First-principles data

Q: What does r2SCAN+D4 give for příbramite (CuSbSe2) (space group Pnma)?
A: The theoretical E$_{gap}$ is 0.74 eV.
Measurements on it find an optical gap of 1.04 eV (taken as an indirect gap, at an unstated temperature, by diffuse reflectance, on a powder).